SrInClBr2 (P21/m) was studied in r2SCAN, where its softest optical mode frequency at q = 0 (negative if unstable) equals 28.03 cm⁻¹, its ε$_{∞}$ (isotropic average) equals 3.538 and its directionally averaged long-wavelength refractive index equals 1.881.
Within r2SCAN, InRh$_{2}$Ba (#166) is found to have a basal-plane resistivity due to electron-phonon scattering at 300 K of 39.42 μΩ-cm, a ρ$_{c}$ (phonon-limited, 300 K) of 145.5 μΩ-cm, an electron-phonon interaction constant lambda of 1.008 and a 300 K electron mean free path of 5.260 nm.
Within GFN1-xTB (tight binding), ordered Si$_{0.5}$Ge$_{0.25}$Sn$_{0.25}$ (#8) (remark: without LO-TO splitting) is found to have a highest Γ-point phonon frequency of 467 cm⁻¹.
NbTa$_{2}$AsP$_{2}$ (#38) was studied in TM, where its ΔE$_{f}$ equals -0.92 eV per atom.
Within MACE-MPA-0 (machine-learned potential), Ruddlesden–Popper Ti$_{2}$Sr$_{3}$O$_{7}$ (#139) (+1.6% biaxial strain in the (001) plane) is found to have a mean atomic volume of 13.5 Å3/atom. In the lab, unstrained Ti2Sr3O7 (I4/mmm) shows a volume of 12.92 Å³/atom (diffraction).
delafossite CoPdO$_{2}$ (-0.8% biaxial strain in the (10-10) plane) was studied in OFR2, where its density of states N(E) averaged over approximately E$_{F}$ ± 0.2 eV equals 0.137 states/eV per atom.
SnNiAgSc (#216) was studied in PET-OMat-S (machine-learned potential), where its bulk modulus K equals 105 GPa.
Within PBEsol, CdSiPBi (I212121) (-1.2% uniaxial strain along [010]) (remark: without LO-TO splitting) is found to have a highest Γ-point phonon frequency of 412 cm⁻¹.